First-principles data

r²SCAN+U gives Li2Mo4O13 [P-1, triclinic] a calculated band gap E_g of 2.63 eV.

HSE06, with r²SCAN's spin-orbit correction predicts that ZnSnAsP [I212121, orthorhombic] has a calculated band-gap energy (E_g) in the PV cell of 1.15 eV.

DFT-r2SCAN gives β-Nb2N [P-31m] a magnetization M of 0.00 μ_B/atom.

DFT-HSE06 gives KCu2AsS3 [P-1, triclinic] a cell volume per atom of 21.1 Å3/atom.

DFT-HSE06 predicts that TlScSe2 [R-3m, rhombohedral] has a calculated direct gap E_g^dir of 1.94 eV and a calculated band gap including spin-orbit coupling of 0.88 eV.

As measured, Cu3Mn4ThO12 (Im-3) has a saturation moment per atom of 0.47 μB (perovskite-like, powder, neutron diffraction). DFT-r2SCAN gives A-site-ordered perovskite Cu3Mn4ThO12 a maximum local moment m_max of 2.95 μB, a volume magnetization μ_0M of 0.65 T, a Fermi-level spin polarization magnitude of 100 % and an energy change from FM to the most stable non-FM ordering of -88 meV per magnetic atom.

DFT-r2SCAN gives ThCo2Sn2 [P4/nmm, tetragonal] a formation energy per atom of -0.26 eV atom⁻¹.

DFT-r2SCAN gives CuGeSiP3 [Cm, monoclinic] a theoretical density of 3.85 g cm⁻³, a decomposition energy (negative if stable) of 7 meV/atom, an atomization energy per atom of 3.97 eV atom⁻¹ and a N(E_F) of 0.04 per eV per atom.

diffusion Monte Carlo on cohesion (with LDA's fixed nodes, against r²SCAN) gives Sc4C3 [I-43d, cubic] a diffusion Monte Carlo correction to the cohesive energy of -0.21 eV atom⁻¹.

r²SCAN+rVV10 gives Ag2MgSiS4 [I-42m, tetragonal] a shear modulus of 17 GPa and a modulus of elasticity of 46 GPa.

DFT-r2SCAN gives CdAlSbSe [R3m] a magnetization M of 0.00 μ_B/atom.

Experiment gives Li6Zr2O7 (C2/c) a volume of 10.46 Å³/atom (diffraction). the RPA on the volume (on r²SCAN's orbitals) gives Li6Zr2O7 [C2/c, monoclinic] a RPA equilibrium volume of 10.40 Å3/atom.